DFT results

We ran GFN1-xTB (tight binding) on open-framework Si (Si24) (No. 63) (ε_[010] = -0.8%, uniaxial) (remark: without LO-TO splitting) and found that its highest optical phonon frequency at Γ is 485 cm-1. Measurements on unstrained Si (Fd-3m) find a highest zone-centre phonon of 520.9 cm⁻¹ (Raman). We ran SOGGA on Sc<sub>2</sub>SeS (No. 166) (remark: without LO-TO splitting) and found that its highest optical phonon frequency at Γ is 362 cm-1. When B<sub>7</sub>N<sub>5</sub>P<sub>2</sub> (No. 119) (at 10 GPa) is calculated with r²SCAN (remark: without LO-TO splitting), the highest optical phonon frequency at Γ is 1166 cm-1. When Si<sub>2</sub>S<sub>3</sub>O (No. 5) ((010) biaxial strain, ε = +3%) is calculated with r²SCAN (remark: without LO-TO splitting), the highest optical phonon frequency at Γ is 945 cm-1. When rock-salt ZnS (Fm-3m) is calculated with HSE (remark: without LO-TO splitting), the highest optical phonon frequency at Γ is 74 cm-1. Measurements on ZnS (F-43m) find a highest zone-centre phonon of 277.5 cm⁻¹ (16 K, Raman scattering). When Cd3Mg4S6Se (R3m) is calculated with GGA-PBEsol (remark: without LO-TO splitting), the highest optical phonon frequency at Γ is 384 cm-1. When Hf<sub>8</sub>Rh<sub>2</sub>AgAu (No. 139) ((110) biaxial strain, ε = -3%) is calculated with GGA-PBEsol (remark: without LO-TO splitting), the highest optical phonon frequency at Γ is 185 cm-1. We ran r²SCAN on Cu<sub>2</sub>Ga<sub>2</sub>STe<sub>3</sub> (No. 5) ((001) biaxial strain, ε = +2%) (remark: without LO-TO splitting) and found that its highest optical phonon frequency at Γ is 284 cm-1. When HfRhNiCu (No. 47) is calculated with r²SCAN (remark: without LO-TO splitting), the highest optical phonon frequency at Γ is 240 cm-1. We ran r²SCAN on BeGeN2 (I-42d) (+1.6% biaxial strain in the (100) plane) (remark: without LO-TO splitting) and found that its highest optical phonon frequency at Γ is 771 cm-1. When Y3RhZn2 (P4/mmm) is calculated with HSE (remark: without LO-TO splitting), the highest optical phonon frequency at Γ is 178 cm-1. We ran r²SCAN on Au<sub>2</sub>HgGeS<sub>2</sub>Te<sub>2</sub> (No. 42) (remark: without LO-TO splitting) and found that its highest optical phonon frequency at Γ is 323 cm-1. When Mg2Cd2HgSeTe4 (Cm) (-1% biaxial strain in the (010) plane) is calculated with PET-MAD-S 1.6+D3(BJ) (machine-learned potential) (remark: without LO-TO splitting), the highest optical phonon frequency at Γ is 292 cm-1. When SrPb<sub>2</sub>SiCl<sub>2</sub> (No. 71) is calculated with rVV10 (remark: without LO-TO splitting), the highest optical phonon frequency at Γ is 250 cm-1. We ran GGA-PBEsol on MgTaIr<sub>2</sub> (No. 47) (remark: without LO-TO splitting) and found that its highest optical phonon frequency at Γ is 353 cm-1. When LiO (No. 189) is calculated with GGA-PBEsol (remark: without LO-TO splitting), the highest optical phonon frequency at Γ is 899 cm-1. Measurements on LiO (P63/mmc) find a highest zone-centre phonon of 790 cm⁻¹ (powder, Raman).